First-principles data

Calculations on Ag$_2$VPO$_6$ [C2/m] with HSE06+BSE yield a binding energy of the lowest zero-momentum exciton of 0.856 eV and a lowest bright exciton energy of 2.777 eV.
With SCAN, we obtain for MgMoS4 [P2/c] (remark: doubtful: it includes the strain energy of another functional's geometry) an E$_f$ of -0.7 eV atom⁻¹.
With DFT (PBEsol), we obtain for NbAuB [P$\bar{6}$2m] a volume per atom of 13 Å³ per atom.
In the lab, unstrained AlAsO4 (P3121) shows a volume of 13.63 Å³/atom (293 K, diffraction). Calculations on AlAsO$_4$ [I$\bar{4}$] (+2% biaxial strain in the (001) plane) with DFT (PBEsol) yield a volume per atom of 17 Å³ per atom.
With SCAN0, we obtain for BaMgO$_2$ [P4/nmm] a calculated energy band gap of 5.2 eV.
With DFT (PBEsol), we obtain for Nb$_3$CN$_2$ [P$\bar{6}$2m] a volume per atom of 11 Å³ per atom.
With HISS, we obtain for AlYZn4 [P6/mmm] a lowest zone-centre optic mode frequency (negative when imaginary) of 65.94 cm^-1.
With HISS, we obtain for HfIr$_3$ [Pm$\bar{3}$m] (+0.75% shear strain between [001] and [110]) (remark: without LO-TO splitting) a highest phonon wavenumber at q = 0 (without LO–TO splitting) of 188 cm^-1.
Calculations on Ga$_2$Se$_2$Te [I4$_1$md] (+4.5% biaxial strain in the (100) plane, other dimensions held) with hybrid DFT (HSE06) yield a calculated lowest direct bandgap of 2.176 eV.
Calculations on ordered Mg$_{0.5}$Cd$_{0.5}$S [R3m] (at 3 GPa) with hybrid DFT (HSE06) yield a calculated lowest direct bandgap of 3.107 eV.
With mTASK, we obtain for Cs4AuI2Cl [P2/m] a calculated lowest direct bandgap of 5.957 eV.
Calculations on HfZrTiTe5S [P1] with HSE06+D3(BJ) yield an electronic density of states near the Fermi level (within about 0.4 eV) of 0.226 states/eV per atom and a mixing energy relative to HfZrTiS$_6$ and HfZrTiTe$_6$ in the R3 structure of 15.25 meV per atom.
Calculations on B$_4$NPAs$_2$ [Pm] with DFT (r2SCAN) yield a hole effective mass m$_h$* harmonically averaged over directions of 0.297 m₀.
With DFT (PBEsol), we obtain for Cd5SeTe4 [R3m] (-1% biaxial strain in the (0001) plane) a lowest zone-centre optic mode frequency (negative when imaginary) of 20.53 cm^-1.
With DFT-LDA, we obtain for CoPt$_8$ [I4/mmm] (+1.5% biaxial strain in the (001) plane, other dimensions held) an electronic density of states near the Fermi level (within about 0.2 eV) of 1.536 states/eV per atom, a spin polarization P close to the Fermi level of -36.22 % and a maximum site-projected spin moment of 2.100 μ_B.
With DFT (r2SCAN), we obtain for InGa$_5$As$_6$ [P3m1] a lowest zone-centre optic mode frequency (negative when imaginary) of 36.08 cm^-1.
Calculations on AuInS2 [P-4m2] with DFT (r2SCAN) yield a volume per atom of 24 Å³ per atom.
Calculations on BaCaIrAgN [Imma] (+1% biaxial strain in the (001) plane, other dimensions held) with DFT (r2SCAN) yield an average nearest-neighbour interatomic distance of 2.527 angstrom, a distance from silver to the closest atom in its first coordination shell of 3.335 angstrom and a longest Ag bond length in the first coordination shell of 3.335 angstrom.
Measurements on Ba2YSbO6 (Fm-3m) find a = 8.403 Å. Calculations on double perovskite Ba$_2$YSbO$_6$ with DFT (r2SCAN) yield a crystallographic density D$_x$ of 6.438 g/cc, an average nearest-neighbour interatomic distance of 2.214 angstrom, an a of 8.433 angstrom and an avg. NN distance at the Y site (6 neighbors) of 2.225 angstrom.
Calculations on Hf$_2$GaBi$_3$ [P$\bar{4}$m2] with hybrid DFT (HSE06) yield a volume per atom of 24 Å³ per atom.
As measured, unstrained AlAs (F-43m) has a smallest direct gap of 2.9 eV (300 K). Calculations on cubic AlAs (+1.5% biaxial strain in the (001) plane, other dimensions held) with SG4 yield a calculated lowest direct bandgap of 1.646 eV.
Calculations on Pt2S2SeTe [Pm] (+1.5% shear strain between [010] and [100]) with rVV10 yield an electronic density of states near the Fermi level (within about 0.2 eV) of 0.243 states/eV per atom, an E$_{strain}$ of 0.462 meV per atom and a shear stress τ of 0.462 GPa.
Calculations on zinc-blende SiGe [F-43m] (+1.5% uniaxial strain along [110]) with MS2 yield an E$_{strain}$ of 2.495 meV per atom and a stress along the uniaxial loading direction (positive for tension) of 2.326 GPa.
With SOGGA, we obtain for Y$_2$Se$_3$ [R$\bar{3}$c] an average electron effective mass of 0.79 m₀.